* Ni₃Li₅N₃ (P6̄2m): r2SCAN meta-GGA volume 11.4 Å³ per atom
* Nb₂Hf₃Sb₃ (C2/m): r2SCAN meta-GGA volume 20.5 Å³ per atom
* YSb4I15 (P-1): r²SCAN+D3 volume 42.0 Å³ per atom
* Mg₃Li₂F₈ (P4₃2₁2): r²SCAN+rVV10 volume 11.3 Å³ per atom
* TiSe₃ (P2₁/m): r²SCAN+rVV10 volume 21.8 Å³ per atom
* CdS₂ (Pnnm): r²SCAN+rVV10 volume 21.5 Å³ per atom
* Re3MnIr4 (Pmm2): r2SCAN meta-GGA volume 14.1 Å³ per atom
* Pd₃Ni (P4/mmm): r2SCAN meta-GGA volume 13.9 Å³ per atom
* InCs₃S₃ (C2/m): r²SCAN+rVV10 volume 36.7 Å³ per atom
* Ba3SrO4 (Pm-3m): r2SCAN meta-GGA volume 20.4 Å³ per atom
* GaKS₂ (I4̄2d): r²SCAN+rVV10 volume 24.6 Å³ per atom
* Ti₃CuBiSr₃O₁₂ (Cc): r2SCAN meta-GGA volume 11.9 Å³ per atom
* Nd2Ru5B4 (Fmmm): r2SCAN meta-GGA volume 14.1 Å³ per atom
* KNaGaAlF6 (R3m): r2SCAN meta-GGA volume 13.4 Å³ per atom
* TiNi₂Ge (Fm3̄m): r2SCAN meta-GGA volume 12.4 Å³ per atom
* β-V₂O₅: r²SCAN+U+rVV10 volume 11.1 Å³ per atom [experiment: V2O5 (Pmmn): volume 12.91 Å³/atom (diffraction)]